Simulation summary

SeO2 (selenium dioxide) in Pmc21, no. 26, under biaxial strain of +1% in the (010) plane; LDA; cell volume per atom: 13.2 Å3/atom [measured: unstrained SeO2 (P42/mbc): volume = 14.58 Å³/atom (139 K, diffraction)]
RuSr2LiO6 in I4/m, no. 87; N12; total magnetic moment per atom: 0.06 μB/atom
RuCo4Cu3 in Cm, no. 8, fixed Rh3Co4Ru cell; HSE06; total magnetic moment per atom: 1.17 μB/atom
BaSrRhH5 in Imm2; PBEsol (remark: without LO-TO splitting); ω_max(Γ): 1734 cm⁻¹
In4CuAu2 in C2/m, no. 12, at p = 1 GPa; PBEsol; cell volume per atom: 20.3 Å3/atom
carbon dioxide-III in Cmce, no. 64; revM06; theoretical bandgap energy: 10.20 eV
WFeSr2Se6 in Fm-3m, no. 225; AM05; total magnetic moment per atom: 0.40 μB/atom
WSi3C4 in R3m, no. 160; LAK (remark: doubtful: it includes the strain energy of another functional's geometry); enthalpy of formation: 0.02 eV/atom
InAl5Sb2As4 in P3m1, no. 156; PET-OMat-S+D3(BJ) (machine-learned potential); cell volume per atom: 25.7 Å3/atom
ZnNi3Mn2 in P-3m1, no. 164; PET-OMat-S (machine-learned potential); Hill shear modulus: 38.90 GPa; Hill-averaged Young's modulus: 108.2 GPa; elastic stiffness c11: 279.2 GPa; elastic stiffness c12: 127.2 GPa; elastic stiffness c13: 90.50 GPa; elastic stiffness c33: 311.9 GPa
YbBO3 in R-3c; r2SCAN; cell parameter a: 4.903 Å; c: 16.10 Å; calculated density: 6.891 g/cc; average nearest-neighbor distance: 1.549 Å
VMg3O4 in Cmmm, no. 65; TASK; highest spin moment of any atom: 2.672 μ_B
MgHg5S3Se3 in P3m1, no. 156; PET-OMat-S (machine-learned potential); Hill shear modulus: 15.03 GPa; Hill-averaged Young's modulus: 40.54 GPa; elastic stiffness c11: 65.08 GPa; elastic stiffness c12: 36.64 GPa; elastic stiffness c13: 31.07 GPa; elastic stiffness c33: 75.04 GPa
TlIrNbLi in F-43m, no. 216; HSE12; theoretical minimum direct energy gap: 1.766 eV; hole eff. mass (directional harmonic avg.): 0.314 m0
Mn2Fe3 in I4/mmm, no. 139; PET-OMat-S (machine-learned potential); enthalpy of formation: 0.04 eV/atom
PtMo3B4 in Pmmm, no. 47, under uniaxial strain of +1.5% in the [100] direction; PBEsol; cell volume per atom: 10.3 Å3/atom
TiMo2Se6 in P-31m, no. 162; rev-vdW-DF2; enthalpy of formation: -0.68 eV/atom
CoPt6Ni5 in Immm; PET-OMat-S (machine-learned potential) (remark: without LO-TO splitting); ω_max(Γ): 235 cm⁻¹
Ti3Nb3Pd2 in R32; PET-OMat-S (machine-learned potential); cell volume per atom: 16.8 Å3/atom
Ga3Nb4 in P6/mmm, no. 191; mBEEF; cell volume per atom: 16.1 Å3/atom
ScNb4 in C2/m; r2SCAN; mean Sc-site bond distance (CN = 14): 3.113 Å
Zr2La2S7 in Fd-3m, no. 227; CAM-B3LYP; theoretical minimum direct energy gap: 5.048 eV
AlV3N in Cmcm, no. 63; MACE-MPA-0 (machine-learned potential); lowest ω_opt(Γ) (< 0 if imaginary): 118.7 cm⁻¹
CaIrO3 (calcium iridate) in P6322, no. 182, at p = 6 GPa; r2SCAN; cell volume per atom: 12.9 Å3/atom [measured: CaIrO3 (Cmcm) at ambient pressure: volume = 11.30 Å³/atom (100 K, diffraction)]